Simulation summary

With PBE, we obtain for NaAgCl2 (P4/mmm) (remark: doubtful) a direction-averaged hole mass m_h (harmonic mean) of 0.751 mₑ.
Calculations on TaInS2 (P-6m2) (+0.5% uniaxial strain along [1-100]) with PBEsol yield a calculated E_g of 0.0 eV.
With PBE, we obtain for ZnSiN2 (P3m1) (at 10 GPa) a length of lattice vector a of 3.014 Å, a lattice constant c of 5.185 Å, a volumetric mass density of 4.947 g/cm³, a mean distance to the closest neighbouring atom of 1.768 Å and a mean Zn-site bond distance (CN = 4) of 1.961 Å.
Calculations on a 2D sheet of Ge2PBr (-2.4% uniaxial strain along a shortest lattice vector) with LDA yield a VBM depth below vacuum of 5.7 eV.
With GW (G0W0@PBE), we obtain for hexagonal La2O3 (P-3m1) a calculated E_g of 5.5 eV. Experiment gives La2O3 (P-3m1) a band gap of 5.4 eV (single crystal, optical absorption edge).
With PBE+U, we obtain for 6H-CsFeF3 a volume of 17 Å³ per atom. In experiments on it, the volume is 16.31 Å³/atom (diffraction).
Calculations on NiInSn (Cm) with PET-OMat-S (machine-learned potential) yield a formation energy of -0.2 eV/atom.
Calculations on a 2D sheet of HfS2 (hafnium disulphide) (+2% uniaxial strain along a shortest lattice vector, other dimensions held) with PBE yield a calculated min. direct gap of 1.995 eV.
Calculations on Ba2FeTe3 (P-6) with PET-OMat-S (machine-learned potential) (remark: without LO-TO splitting) yield a highest phonon wavenumber at q = 0 (without LO–TO splitting) of 219 cm-1.
Calculations on V3Mn3Sn2 (Pm) (+2% uniaxial strain along [010]) with PBEsol (remark: doubtful) yield a magnetic moment of 0.5 Bohr magnetons per atom.
Calculations on In3GaPAs3 (R3m) (+3% uniaxial strain along [11-20]) with PET-OMAD-S+D3(BJ) (machine-learned potential) yield a strain energy of 4.643 meV atom⁻¹ and an axial stress under uniaxial loading (tensile positive) of 1.975 GPa.
With MACE-MPA-0 (machine-learned potential), we obtain for TiSi4C5 (R3m) a wavenumber of the lowest-lying optical phonon at the Brillouin zone centre (negative if imaginary) of 110.9 cm-1.
Calculations on SiC (C2/c) with GFN1-xTB (tight binding) yield a volume of 12 Å³ per atom. Experiment gives SiC (R3m) a volume of 10.33 Å³/atom (diffraction).
With HSE06@PBE, we obtain for B2NP (Cmm2) a calculated E_g of 1.2 eV.
Calculations on Sc2Se2Te (I-4m2) with PBEsol yield a volumetric mass density of 4.468 g/cm³, a mean distance to the closest neighbouring atom of 2.637 Å, a length of lattice vector a of 4.081 Å, a lattice constant c of 16.75 Å and an average distance from the Sc site to its first coordination shell of 2.706 Å.
Calculations on gray selenium (Se) with r2SCAN+rVV10 yield a calculated E_g of 1.1 eV. As measured, it has a band gap of 1.8 eV (0 K).